At the DFT-r2SCAN level, cubic Cl4CuGa in P-43n shows an atomic volume of 32.3 Å^3/atom. Experiment gives Cl4CuGa (P-42c) a volume of 24.90 Å³/atom (288 K, diffraction).

At the DFT-r2SCAN level, Ga4Zr3Sn4O20 in C2/m shows a calculated density of 5.95 g/cm³ and a cohesive energy Ec of 5.61 eV per atom.

At the DFT-PBE level, the (001) tetragonal LiNi2P2 surface in I4/mmm (NSP calculation) shows a surface energy of 0.88 J/m2.

According to r2SCAN+rVV10, rhombohedral Al3Hf2Rh in R-3m has a calculated density of 9.06 g/cm³, a decomposition energy ΔEd (compound minus competing phases) of -16 meV per atom, a cohesive energy Ec of 5.81 eV per atom and a density of states at the Fermi level of 0.62 per eV per atom.